When CuO (No. 84) is calculated with DFT (PBE), the volume is 10.4 Å³/atom. In experiments on CuO (C2/c), the volume is 10.13 Å³/atom (diffraction).
We ran DD-r2SCANH with spin-orbit coupling on Sr<sub>2</sub>MgPoO<sub>6</sub> (No. 148) and found that its excess of the least direct gap over the band gap by DD-r2SCANH is 0.14 eV.
When Ca<sub>2</sub>SiO<sub>3</sub>(OH)<sub>2</sub> (No. 61) is calculated with r2SCAN meta-GGA, the bulk modulus is 79 GPa.
When TlBiO<sub>2</sub> (No. 11) is calculated with r2SCAN meta-GGA, the net magnetic moment is 0.00 μB/atom.
We ran DFT (PBE) on Th2SnO2 (I4/mmm) and found that its formation energy is -2.52 eV/atom.
When ScHCl2 (P63/mmc) (gap: HSE06, wavelength: 589, thickness: 500) is calculated with r2SCAN+rVV10 with independent particles and HSE06's gap, at 589 nm, the refractive index at 589 nm, if that lies below the direct gap is 2.18 and the birefringence at 589 nm, if that lies below the direct gap is 0.196.
We ran DFT (PBE) on Li<sub>2</sub>CaOsN<sub>4</sub> (No. 121) and found that its density is 4.96 g/cm³, its energy above competing phases is -26 meV/atom and its cohesive energy is 4.75 eV/atom.
When MgAl<sub>2</sub>Se<sub>4</sub> (No. 166) is calculated with HSE06 hybrid DFT, the calculated band gap is 2.09 eV.
When Nb<sub>2</sub>Mo<sub>2</sub>O<sub>11</sub> (No. 44) is calculated with r2SCAN meta-GGA, the density is 4.57 g/cm³, the energy above competing phases is 31 meV/atom and the cohesive energy is 6.12 eV/atom.
When CsLaMgF<sub>6</sub> (No. 216) is calculated with HSE06 hybrid DFT, the formation energy is -3.71 eV/atom.
When Os<sub>8</sub>IrCu (No. 160) is calculated with DFT (PBE), the net magnetic moment is 0.00 μB/atom.
We ran r2SCAN+U on Li<sub>5</sub>Fe<sub>2</sub>O<sub>8</sub> (No. 3) and found that its density is 3.48 g/cm³ and its energy above competing phases is 125 meV/atom.
When FeGaN<sub>2</sub>F<sub>6</sub> (No. 46) is calculated with r2SCAN+U, the formation energy is -2.21 eV/atom.
When KGeCl<sub>3</sub> (No. 11) is calculated with r2SCAN meta-GGA, the net magnetic moment is 0.00 μB/atom.
When NaLaHf<sub>2</sub>O<sub>6</sub> (No. 44) is calculated with r2SCAN+rVV10, the formation energy is -3.56 eV/atom.
When MgThSnBr<sub>8</sub> (No. 82) is calculated with optB86b-vdW, the net magnetic moment is 0.00 μB/atom.
When BaSrHg<sub>2</sub>O<sub>4</sub> (No. 12) is calculated with r2SCAN+rVV10, the formation energy is -1.83 eV/atom.
We ran r2SCAN meta-GGA on LiAg<sub>2</sub>Al (No. 225) and found that its density is 6.68 g/cm³, its cohesive energy is 2.95 eV/atom and its states at Fermi level is 0.26 per eV per atom.
We ran DFT (PBE) on LiSr2MnH6 (Fm-3m) and found that its density is 3.82 g/cm³, its energy above competing phases is 27 meV/atom and its cohesive energy is 2.65 eV/atom.
When GdMg<sub>2</sub>Au<sub>3</sub> (No. 164) is calculated with r2SCAN meta-GGA, the largest atomic moment is 7.14 μB, the magnetisation is 0.73 T, the size of the spin polarisation at Fermi level is 21 % and the lead of parallel spins over the best other order is 1 meV per magnetic atom.
When K<sub>3</sub>PdO<sub>2</sub> (No. 12) is calculated with r2SCAN meta-GGA (remark: the magnetic order is undecided), the largest atomic moment is 0.47 μB, the magnetisation is 0.00 T and the lead of parallel spins over the best other order is -0.7 meV per magnetic atom.
We ran evGW0 on RbSc(SO<sub>4</sub>)<sub>2</sub> (No. 147) and found that its calculated band gap is 9.30 eV.
When CaMgSi (No. 62) is calculated with r2SCAN meta-GGA, the shear modulus is 44 GPa and the Young's modulus is 104 GPa.
We ran HSE06 hybrid DFT on NaGeCl<sub>3</sub> (No. 161) and found that its calculated least direct gap is 4.40 eV.